First-principles data

Task: estimate the r2SCAN+U+rVV10 result for orthorhombic FeI$_3$Br$_4$ in No. 44.
Answer: volume 40 Å3/atom

Q: What does r²SCAN give for YZr9O20 in P1?
A: The mean Y Bader volume is 11.6 Å^3, the mean Zr Bader volume is 10.0 Å^3 and the mean O Bader volume is 12.3 Å^3.

Q: What does r²SCAN give for W3Mo13 in Amm2?
A: The volume is 16 Å3/atom.

Q: What does r²SCAN give for monoclinic YbTcSi$_2$O$_7$ in No. 5?
A: The average partial charge on ytterbium by Bader partitioning is 1.98 e, the average partial charge on technetium by Bader partitioning is 2.01 e, the average partial charge on silicon by Bader partitioning is 3.32 e and the average partial charge on oxygen by Bader partitioning is -1.52 e.

Q: What does r²SCAN give for tetragonal La$_3$Y$_4$ in No. 139?
A: The electron count per formula unit in the interstitial region is 0.35.

Q: What does r2SCAN+rVV10 give for monoclinic RbCaNbS$_4$ in No. 11?
A: The volume is 28 Å3/atom.

Task: estimate the r2SCAN+rVV10 result for BaLaGaSe4 in P21/m.
Answer: mean Ba Bader volume 27.7 Å^3, mean La Bader volume 22.2 Å^3, mean Ga Bader volume 13.2 Å^3 and mean Se Bader volume 34.5 Å^3

Q: What does r²SCAN give for V2PdPt in P4/mmm?
A: The largest spin magnetic moment in an atom-centered sphere is 1.23 Bohr magnetons, the avg. spin splitting (VBM − 1 eV to VBM) is 0.075 eV, the mean spin-splitting energy over the first 1 eV of the unoccupied bands is 0.081 eV, the maximal spin polarization P of the charge current is 9 % and the E(best non-AM order) − E(best AM order) is 11 meV per magnetic atom.

Task: estimate the r²SCAN result for orthorhombic Sr$_3$Ni$_4$Sn$_4$ in No. 71.
Answer: reflectance at 450 nm 41 %, reflectance at 550 nm 51 %, reflectance at 633 nm 51 % and reflectance at 650 nm 53 %

Q: What does r2SCAN+rVV10 shifted to the HSE06 gap give for trigonal GaGeSe$_3$ in No. 162?
A: The calculated E$_{onset}$ − E$_g$ is 0.58 eV, the direct absorption onset at α = 10 μm⁻¹ is 2.34 eV, the α$_{dir}$(589 nm) is 2.9 per μm and the ideal PCE at 0.5 μm absorber thickness (direct transitions only) is 16.5 %.

Task: estimate the r²SCAN result for orthorhombic MgNiIn$_2$ in No. 63.
Answer: volume 19 Å3/atom

Task: estimate the r²SCAN result for orthorhombic Ca$_2$NiRhN$_2$ in No. 47.
Answer: distance between the nearest nickel and nitrogen atoms 1.75 Å, distance between the nearest rhodium and nitrogen atoms 1.87 Å and distance between the nearest calcium and nitrogen atoms 2.51 Å

Q: What does r²SCAN give for orthorhombic ScGaGe in No. 63?
A: The reflectance at 450 nm is 56 %, the reflectance at 550 nm is 58 %, the reflectance at 633 nm is 57 % and the reflectance at 650 nm is 57 %.

Task: estimate the r²SCAN result for tetragonal YAu$_4$ in No. 87.
Answer: modulus of rigidity 27.5 GPa, elastic modulus 76.9 GPa, Poisson ratio (ν) 0.40, mass per unit volume 15.2 g/cm³, bulk modulus 124 GPa and universal anisotropy 1.6

Task: estimate the GW (G0W0@r2SCAN) result for Ba2OTe in P4/nmm.
Answer: calculated smallest valence-to-conduction band separation at the same k-point 3.26 eV, quasiparticle weight at the valence band maximum 0.77, renormalisation factor Z at the conduction-band minimum 0.82, calculated band gap with SOC 3.08 eV and calculated minimum vertical band gap in the presence of SOC 3.08 eV
As measured, it has an optical gap of 3.0 eV (approximate value) and a band gap of 2.93 eV (single crystal, optical absorption edge).

Task: estimate the r²SCAN result for orthorhombic Ca$_6$GeSi$_2$ in No. 71.
Answer: per-atom electron population of the occupied Ge(4s) states 1.8, occupied Ge 4s band center relative to the Fermi level -7.97 eV, per-atom electron population of the occupied Ge(4p) states 4.1, occupied Ge 4p band center relative to the Fermi level -1.72 eV, per-atom electron population of the occupied Si(3p) states 4.1 and occupied Si 3p band center relative to the Fermi level -1.94 eV